First-principles data

formula; space group; system; functional; remark; result; observed
rocksalt TiN; -; -; revPBE; -; electronic DOS in a window of about ±0.4 eV centered on the Fermi energy 0.407 states/eV per atom; -
cubic perovskite RbMgF₃; Pm3̄m, cubic; -; PET-MAD-S 1.6+D3(BJ) (machine-learned potential); -; E_f -3.61 eV/atom; -
HfTaC₂; P4/mmm, tetragonal; periodic 1/1 multilayer; PET-OMat-S (machine-learned potential); -; compression modulus 271 GPa; -
L12 ScAl3; Pm-3m; at 5 GPa; LDA; -; "electronic DOS in a window of about ±0.2 eV centered on the Fermi energy 0.279 states/eV per atom; average v_F 8.128 10⁵ m/s"; -
CaF2; Fm-3m; at 8 GPa; LAK; -; mean atomic volume 12.6 Å³/atom; CaF2 (Fm-3m) at ambient pressure: volume 13.50 Å³/atom (100 K, diffraction)
tetragonal LiBO₂; -; -; PBE; -; computed minimum direct band gap 7.914 eV; LiBO2 (P21/c): optical gap 7.56 eV (vacuum-UV transmission cutoff)
ZnO; F-43m; -; HSEsol; -; computed bandgap energy 2.28 eV; band gap 3.27 eV (zinc blende)
GaBP2; P3m1; +2.4% biaxial strain in the (0001) plane; SCAN; -; mean atomic volume 16.6 Å³/atom; -
CaAl2Si2-type BaMg₂As₂; P3̄m1, trigonal; -; PBE+D3(BJ); -; computed minimum direct band gap 1.522 eV; -
Zn₂SSe; P3m1, trigonal; +0.8% equibiaxial strain in (0001); Stillinger-Weber (force field); without LO-TO splitting; highest Γ-point phonon frequency 442 cm⁻¹; -
NaNCO; R3m; +1% biaxial strain in the (0001) plane; PBEsol; -; mean atomic volume 14.4 Å³/atom; unstrained NaNCO (R3m): volume 13.93 Å³/atom (diffraction)
HfWCN; P3m1, trigonal; -; r²SCAN; -; mean atomic volume 11.2 Å³/atom; -
La₆AlInN₂; Fm3̄m, cubic; -; PBEsol; -; compression modulus 72 GPa; -
zincblende GaSb; F4̄3m, cubic; +0.75% equibiaxial strain in (110); PBE; -; computed bandgap energy 0.00 eV; unstrained GaSb (F-43m): band gap 0.8 eV (80 K, optical absorption edge)
HfSnTiN₃; I4mm, tetragonal; -; PBEsol; -; ρλ along the c-axis 68.53 10⁻¹⁶ Ω m²; -
Heusler HfCu₂Al; -; -; PBEsol; -; "second-order elastic constant C44 75.65 GPa; VRH Poisson's ratio 0.333; polycrystalline longitudinal elastic wave velocity v_l 4.797 km/s; transverse acoustic velocity v_T in polycrystalline form 2.399 km/s; Θ_D (elastic) 329.2 K"; -